HSE06 hybrid DFT gives a (010)-oriented surface of La₃Pt₃P₂ (Cmcm) (11.0 Å thick) a density of states within about 0.2 eV of the Fermi energy of 0.330 states/eV per atom.

SOGGA gives a neutral Rh vacancy (V_Rh) in RhCo₄Ga₅ (P4/mmm) (40 atoms per supercell) a density of states within about 0.4 eV of the Fermi energy of 0.560 states/eV per atom, a spin polarisation in the vicinity of the Fermi level of 8.59 %, a total spin moment per cell of 3.494 μB and a largest local spin magnetic moment μ_spin of 0.411 μB.

Experimentally, La2I5 (P21/m) has a = 8.618, b = 4.404, c = 14.58 Å (single crystal, 293 K, single-crystal X-ray diffraction, on the paper's own axes). r2SCAN meta-GGA gives La2I5 (P21/m) an a of 8.803 Å, a unit-cell parameter b of 4.413 Å, a length of lattice vector c of 14.97 Å, a volumetric mass density of 5.208 g cm⁻³, a mean nearest-neighbour distance of 3.263 Å and a β angle of the conventional unit cell of 90.49 °.

DFT (PBEsol) predicts that Pb5S3Se2 (C2/m) has a lowest zone-centre optic mode frequency (negative when imaginary) of 40.28 1/cm.

HSE06+D3(BJ) gives an ultrathin sheet of Hf₂Ti₂Se₅Te₃ (Pm) (3-layer stack) a density of states within about 0.2 eV of the Fermi energy of 0.147 states/eV per atom.

optB88-vdW gives a neutral Sr vacancy (13-fold site) in Sr2Au3Bi (Fmmm) (36-atom cell) a density of states within about 0.4 eV of the Fermi energy of 0.293 states/eV per atom.

HISS predicts that a (101̄0)-oriented surface of RbNiBr₃ (P6₃/mmc) (6.3 Å thick) (remark: not the ground state) has an ionization potential of 6.7 eV.

DFT-LDA predicts that a neutral Ti vacancy (V_Ti) (site 3 of 5) in Ti₁₂InSn₃ (Pmmm) (32 atoms per supercell) has a density of states within about 0.4 eV of the Fermi energy of 1.514 states/eV per atom.